Calculated properties

When the (110) surface plane of orthorhombic TiSnS₄ (space group Imma) (film thickness 12.5 Å) is calculated with PBEsol, the ionization potential (IP) is 6.02 eV.

We ran PBE+D3(BJ) on the (101̄0) surface plane of trigonal Cu₂Al₃ (space group P3̄m1) (film thickness 3.6 Å) (remark: doubtful: it includes the strain energy of another functional's geometry) and found that its surface energy σ is 1.90 J/m^2.

We ran revPBE on the (100) surface of orthorhombic PtSi (space group Pnma) (8.4 Å film) and found that its DOS within ~0.2 eV of EF is 0.344 states/eV per atom.

When the (110) surface of Na3Bi (space group Fm-3m) (13.4 Å film) is calculated with r²SCAN, the E_vac − E_CBM is 3.42 eV.

We ran PBE on cubic Sc₃AlN₄ (space group Pm3̄m) and found that its calculated largest spacing between adjacent energy levels near the Fermi level is 0.391 eV and its calculated energy separation between the highest filled and lowest empty states is 0.391 eV.

We ran SevenNet-0 (machine-learned potential) on the (112̄0) surface plane of rhombohedral MgZn₄S₅ (space group R3m) (film thickness 7.8 Å) and found that its surface energy σ is 0.48 J/m^2.

In experiments on ZrAl3 (phase not stated), the work function is 3.31 eV (1400 K, approximate). We ran LDA on the (100) surface plane of tetragonal zirconium trialuminide (film thickness 10.0 Å) and found that its work function is 4.44 eV.

We ran revPBE on a (001) film of HfNi4As2 (about 8 Å thick (on the ordered crystal's own axes), with Co for the outermost Ni) and found that its DOS within ~0.2 eV of EF is 1.050 states/eV per atom, its near-EF spin polarization is -41.55 % and its largest atomic spin magnetic moment is 1.391 μ_B.

We ran PBEsol on a (010) film of CoCuSi2 (about 11 Å thick (on the ordered crystal's own axes)) and found that its cell parameter a is 3.325 angstrom, its lattice constant b is 5.180 angstrom, its mean nearest-neighbour distance is 2.283 angstrom and its z_max − z_min of the atomic positions is 10.01 angstrom.

We ran r²SCAN+D3(BJ) on a two-dimensional structure of monoclinic HfTiSe₂Te₂ (space group Pm) (2L) and found that its DOS within ~0.2 eV of EF is 0.280 states/eV per atom.

When the (100) surface plane of orthorhombic Pt₂GeSi (space group Pmn2₁) (film thickness 3.6 Å) is calculated with PBE, the DOS within ~0.2 eV of EF is 0.495 states/eV per atom.

When monoclinic Ge₂SSe (space group P2₁/m) is calculated with LDA, the average electron effective mass is 0.17 m_0.

Measurements on TiO2 (phase not stated) find an electron affinity of 4.2 eV (approximate, solar cell photoanode). When the (001) surface plane of orthorhombic titanium dioxide (space group Pnma) (film thickness 9.0 Å) is calculated with PBEsol+U, the E_vac − E_CBM is 3.19 eV.

When monoclinic Cs₄HfZrI₈Br₄ (space group C2/m) is calculated with r²SCAN (remark: doubtful: it includes the strain energy of another functional's geometry), the heat of formation is -1.76 eV atom⁻¹.

We ran MACE-MPA-0 (machine-learned potential) on monoclinic NbW₃S₃Se₄Te (space group Cm) (remark: doubtful: it includes the strain energy of another functional's geometry) and found that its heat of formation is -0.64 eV atom⁻¹.

In experiments on bulk AlAs (zinc blende, F-43m), the smallest direct gap is 2.9 eV (photoresponse of surface barrier contact). We ran PBE on the (101̄0) surface plane of WZ aluminum arsenide (film thickness 6.9 Å) and found that its calculated direct gap Eg,dir is 1.710 eV.

When the (101̄1) surface plane of Ni3Sn-type Mg₃Cd (film thickness 3.7 Å) is calculated with PBEsol, the surface energy σ is 0.87 J/m^2.

In the lab, Pt (Fm-3m) shows a mean surface energy of 2.28 J/m² (solid at melting point). When the (001) surface plane of fcc platinum (film thickness 7.8 Å) is calculated with PBEsol, the surface energy σ is 2.20 J/m^2.

We ran PBEsol on a neutral Ge-on-Si antisite (next to 4 C) in Si2CGe (space group R3m) (32-atom cell) and found that its DOS within ~0.4 eV of EF is 0.205 states/eV per atom.

When tetragonal Zn₂CdHgS₄ (space group P4̄2m) is calculated with MACE-MPA-0 (machine-learned potential), the heat of formation is -0.59 eV atom⁻¹.

We ran EAM (force field) on the (001) surface of FeCo2 (space group I4/mmm) (10.6 Å film) and found that its surface energy σ is 2.00 J/m^2.

When a neutral Mn antisite on the Pd site in cubic MnPd₂Li (space group Fm3̄m) (32-atom host supercell) is calculated with PBEsol, the average outward movement of the atoms coordinating the defect site is 0.047 angstrom and the largest displacement of a host atom is 0.055 angstrom.

We ran HSEsol on the (110) surface plane of tetragonal Mg₃ZnO₄ (space group P4/mmm) (film thickness 6.3 Å) and found that its ionization potential (IP) is 5.75 eV.

When a neutral Ge vacancy (site 2 of 3) in SiGe (space group C2/m) (36-atom cell, Ge-rich) is calculated with WC (remark: doubtful: it includes the strain energy of another functional's geometry), the E_f is 3.01 eV.

When the (112̄0) surface plane of rhombohedral Cd₃Zn₂S₃Se₂ (space group R3m) (film thickness 6.1 Å) is calculated with LDA (remark: doubtful: it includes the strain energy of another functional's geometry), the surface energy σ is 0.61 J/m^2.

We ran r²SCAN on neutral H in an interstitial position in fcc cobalt (27-atom host supercell) and found that its DOS within ~0.4 eV of EF is 0.716 states/eV per atom, its near-EF spin polarization is -65.50 %, its M_tot per cell is 49.19 μ_B and its largest atomic spin magnetic moment is 1.958 μ_B.

When O on the N site in tetragonal Zr₂N (space group P4₂/mnm) (1-in-8 replacement) is calculated with PBE, the DOS within ~0.4 eV of EF is 0.493 states/eV per atom.

In the lab, In (I4/mmm) shows a mean surface energy of 0.63 J/m² (generally measured just below melting point). When the (001) surface plane of face-centered tetragonal indium (film thickness 18.0 Å) is calculated with PBEsol, the surface energy σ is 0.50 J/m^2.

When the (101̄0) surface plane of hexagonal AlInO₃ (space group P6₃/mmc) (film thickness 11.3 Å) is calculated with PBE0@PBE, the calculated bandgap energy is 3.68 eV.

We ran LDA on a two-dimensional structure of monoclinic ZrSnSe₄ (space group C2/m) (4L) and found that its DOS within ~0.2 eV of EF is 0.284 states/eV per atom.

When NiSi2 (Fm-3m) is measured, the work function is 5.03 eV. We ran PBE on the (111) surface of NiSi2 (space group Fm-3m) (6.3 Å film) and found that its work function is 4.56 eV.

We ran WC on ZnHg3S4 (space group P-43m) and found that its calculated bandgap energy is 0.00 eV.